Mg₃CdS₄ (No. 65) by DFT (r2SCAN) → V/N 18 Å³/atom
MgCd₃Zn₂Se₆ (No. 156), biaxially strained by +1.6% in the (112̄0) plane by PET-OMat-S (machine-learned potential) → total energy per atom referenced to zero strain 3.303 meV atom⁻¹, mean in-plane stress (negative in compression) 1.210 GPa
open-framework silicon (Si24), -0.8% axial strain in the [010] direction by BEEF-vdW (remark: without LO-TO splitting) → highest phonon wavenumber at q = 0 (without LO–TO splitting) 529 cm^-1 [lab value: unstrained Si (Fd-3m): highest zone-centre phonon 520 cm⁻¹ (Raman scattering)]
Ca₃AgMg₂ (No. 123) by hybrid DFT (HSE06) → E_form -0.1 eV/atom
C54 titanium disilicide, biaxially strained by -1.6% in the (100) plane by DFT (r2SCAN) → electron-phonon coupling constant λ 0.277, mean free path of electrons at 300 K 13.71 nm
HfAgPtZn (No. 119) by DFT (r2SCAN) → V/N 17 Å³/atom
Cs₂GaF₅ (No. 123) by hybrid DFT (HSE06) → bulk elastic modulus 23 GPa
Ga₃AlN₂Sb₂ (No. 35) by DFT-LDA → E_form -0.2 eV/atom
fluorite-type platinum dialuminide (No. 225) by vdW-DF-C09 → lowest optical phonon frequency at Γ (imaginary shown as negative) 235.9 cm^-1
K₃HCl₂ (No. 164) by DFT-LDA → V/N 26 Å³/atom
tetragonal scheelite bismuth vanadate, biaxially strained by -1.5% in the (110) plane by DFT (PBEsol) → static dielectric constant 45 [lab value: unstrained BiVO4 (C2/c): static permittivity 68 (ceramic, microwave frequency)]
Sr₂CaO₃ (No. 164) by PBEsol+D3 → hole effective mass (harmonic mean over directions) 0.837 m₀
Pd₃In (No. 166) by DFT (r2SCAN) → DOS within ~0.4 eV of E_F 0.733 states/eV per atom, highest zone-center phonon frequency of the computed cell 195.9 cm^-1
ZnGeP₂ (zinc germanium phosphide) (No. 115), biaxially strained by +1% in the (001) plane by DFT (r2SCAN) → a 3.844 Å, c-axis lattice parameter 5.428 Å, ρ 4.140 g/cc, mean nearest-neighbour (NN) spacing 2.347 Å, min. P–1NN distance 2.341 Å, distance from P to its farthest first-shell neighbor 2.364 Å [lab value: unstrained ZnGeP2 (chalcopyrite, I-42d): density 4.175 g/cm³]
Sn4Si3Ge (Cm) by hybrid DFT (HSE06) → mixing energy relative to SnGe and SnSi in the P6̄m2 structure 2.796 meV atom⁻¹
Fr₄Na₄TeSe₃ (No. 107) by DFT (PBEsol) → static dielectric constant 10
Mg₂ZrO₄ (No. 74) by DFT (PBEsol) (remark: without LO-TO splitting) → highest phonon wavenumber at q = 0 (without LO–TO splitting) 659 cm^-1
TiRhCu₂ (No. 139) by PET-OMAD-S (machine-learned potential) → bulk elastic modulus 176 GPa
CdNbIr₂ (No. 123) by WC → DOS within ~0.2 eV of E_F 0.667 states/eV per atom, avg. Fermi velocity v_F 5.528 10⁵ m/s
CuAg₃Ge₂S₄Te₂ (No. 1) by MACE-MPA-0 (machine-learned potential) → E_form -0.2 eV/atom
BeCuGaSe3 (Cm) by DFT (r2SCAN) (remark: doubtful) → hole effective mass (harmonic mean over directions) 0.876 m₀
BaCaMo₂O₈ (No. 82) by hybrid DFT (HSE06) (remark: doubtful: it includes the strain energy of another functional's geometry) → mixing energy relative to CaMoO₄ and BaMoO₄ in the I41/a structure 33.01 meV atom⁻¹
BiSeO (No. 139) by hybrid DFT (HSE06) → V/N 20 Å³/atom
CuPS3 (P42/mnm), +2.4% uniaxial strain along [001] by hybrid DFT (HSE06) → computed lowest direct bandgap 2.394 eV [lab value: unstrained CuPS3 (P42/mnm): band gap 2.2 eV (298 K, UV-vis diffuse reflectance)]